Compound & Space group & Functional & Remark & Formation enthalpy [eV/atom] & measured \\
\hline
TiAl$_2$SrO$_6$ & C2/c, monoclinic & HSE06 & doubtful: it includes the strain energy of another functional's geometry & -3.18 & - \\
La3PdPtGe2 & C2/c & HSE06 & - & -1.04 & - \\
Ni$_2$CoWMoSi$_4$ & Cm, monoclinic & HSE06 & - & 0.00 & - \\
CeTi2O6 & P-31m & r2SCAN+rVV10 & - & -3.47 & CeTi2O6 (C2/m): formation enthalpy = -2949 kJ/mol (298 K, oxide melt drop solution calorimetry) \\
MgSrH$_4$ & Cmc2$_1$, orthorhombic & HSE06 & - & -0.43 & - \\
CdPb$_3$S$_4$ & Imm2, orthorhombic & PBEsol & - & -0.49 & - \\
AgLi$_2$Pt$_9$ & P-3m1, trigonal & vdW-DF3-opt1 & - & -0.26 & - \\
PtTa2Te6 & C2/m & LDA & doubtful: it includes the strain energy of another functional's geometry & -0.31 & - \\
Sc$_2$AgLiSe$_4$ & I-4, tetragonal & HSE06 & - & -1.40 & - \\
FeZrScSiGe & Cm, monoclinic & HSE06 & - & -0.56 & - \\
PdTi$_6$Sb & Pm-3, cubic & PBEsol & - & -0.42 & - \\
In$_4$Au$_5$Ni & C2/m, monoclinic & HSE06 & doubtful: it includes the strain energy of another functional's geometry & -0.17 & - \\
MoNb$_2$ZrS$_8$ & Pmm2, orthorhombic & HSE06+D3(BJ) & - & -1.26 & - \\
Al$_2$GaInSe$_6$ & Cm, monoclinic & rev-vdW-DF2 & - & -0.65 & - \\
Sn$_3$P$_4$ & R-3m, rhombohedral & PBEsol & - & 0.03 & - \\
Sn$_2$Pt$_3$NiLa$_4$ & Cm, monoclinic & vdW-DF-cx & doubtful: it includes the strain energy of another functional's geometry & -0.92 & - \\